DFT results

Compound  Symmetry  Case  Functional  Remark  Result  measured
MnCoNi₂ intermetallic  No. 216  -  PBE  -  formation energy from the elements 0.1 eV/atom  -
copper tin antimonide (CuSnSb₂)  No. 160  -  LDA  -  crystallographic density Dx 6.284 g/cm3; mean NN distance 2.582 Å; lattice constant a 4.241 Å; lattice constant c 21.67 Å; Cu-site bond length averaged over the 4 nearest neighbours 2.508 Å  -
Pd2RuNiGe2  P-6m2  -  PBEsol  -  cell volume per atom 14 A^3/atom  -
rubidium lithium tantalum oxide (RbLiTa₂O₆)  No. 38  -3% (001) biaxial strain, out-of-plane dimension fixed  PBE  -  mean NN distance 1.997 Å; minimum first-shell distance around Li 1.931 Å; longest Li–X distance (X = first-shell neighbor) 1.931 Å  -
calcium hafnium tin oxide (Ca₂HfSnO₆)  No. 225  -  PBE  -  cell volume per atom 14 A^3/atom  -
barium calcium titanium oxide (BaCaTi₂O₆)  No. 6  -  r2SCAN  -  electron effective mass m* 0.73 m_0  -
ordered CdSe₀.₅S₀.₅  No. 186  -  PBEsol  doubtful  direction-averaged optical dielectric constant 7.472; zero-frequency electronic refractive index (directional average) 2.733  CdSe0.5S0.5 (alloy, P63mc): refractive index = 2.35 (film, transmission)
lead hafnium oxide (PbHfO₃)  No. 62  -  HSE06@PBE  -  calculated smallest valence-to-conduction band gap at the same k-point 3.735 eV  PbHfO3 (perovskite, Pbam): band gap = 3.4 eV (optical measurement)
WRu₃ intermetallic  No. 221  keeping the NbRu₃ lattice  PBE  -  bulk modulus 281 GPa  -
lead zirconium hafnium oxide (Pb₂ZrHfO₆)  No. 123  -  PBE  -  formation energy from the elements -2.5 eV/atom  -
ordered Sn₀.₅Si₀.₅O₂  No. 65  -  PBE  -  lowest zone-centre optic mode frequency (negative when imaginary) 142.2 cm⁻¹; direction-averaged optical dielectric constant 4.155  -
SrPtZn intermetallic  No. 46  ε_biax = +0.8% in the (001) plane  PBE  -  longest Zn–X distance (X = first-shell neighbor) 2.813 Å; strain component in the direction normal to (001) -0.679 %  -
magnesium cadmium mercury selenide (Mg₃Cd₄HgSe₈)  No. 6  +2% (010) biaxial strain, out-of-plane dimension fixed  B3LYP  -  calculated smallest valence-to-conduction band gap at the same k-point 2.080 eV  -
rutile TiO₂  -  uniaxial [001] strain of -1.2%  PBE  -  lattice constant a 4.666 Å; lattice constant c 2.932 Å; crystallographic density Dx 4.155 g/cm3; mean NN distance 1.951 Å; minimum first-shell distance around O 1.951 Å; longest O–X distance (X = first-shell neighbor) 2.011 Å  unstrained TiO2 (P42/mnm): a = 4.592, c = 2.957 Å (300 K, diffraction); unstrained TiO2 (rutile, P42/mnm): density = 4.1 g/cm³ (powder)
Ge₅Si₉  No. 160  ε_biax = -0.5% in the (101̄0) plane  PET-MAD-S 1.6 (machine-learned potential)  -  strain energy Es 0.554 meV atom⁻¹; average in-plane stress (tensile positive) -0.858 GPa  -
BaVO₂S  No. 25  spins antiparallel between neighbouring (001) planes  r2SCAN+rVV10  -  D(E) averaged from about 0.4 eV below to about 0.4 eV above EF 0.277 states/eV per atom; largest local spin magnetic moment μ_spin 0.994 μB  -
Na₅CoSO₂  No. 123  ε_biax = -1% in the (001) plane  MACE-MPA-0 (machine-learned potential)  -  cell volume per atom 19 A^3/atom  unstrained Na5CoSO2 (P4/mmm): volume = 18.92 Å³/atom (diffraction)
WCrP₂Cl₂  No. 187  P = 1 GPa  rev-vdW-DF2  -  D(E) averaged from about 0.2 eV below to about 0.2 eV above EF 0.824 states/eV per atom  -
CaCl2-type CaBr₂  -  -  vdW-DF-cx  -  calculated bandgap 4.5 eV  -
scandium aluminum nitride (Sc₅AlN₆)  No. 12  -  PBEsol  -  formation energy from the elements -1.9 eV/atom  -
YScPb  I4/mmm  -2.25% biaxial strain in the (001) plane, other dimensions held  PET-OMAD-S (machine-learned potential)  -  strain energy Es 11.74 meV atom⁻¹; average in-plane stress (tensile positive) -3.325 GPa  -
LiMgO2  P4/mmm  at 10 GPa  PET-OMAD-S (machine-learned potential)  -  cell volume per atom 9 A^3/atom  -
ordered KBr₀.₅I₀.₅  No. 123  -  PBE  -  bulk modulus 14 GPa  -
SnGeSSe  P3m1  -  PBEsol  -  lowest zone-centre optic mode frequency (negative when imaginary) 53.32 cm⁻¹  -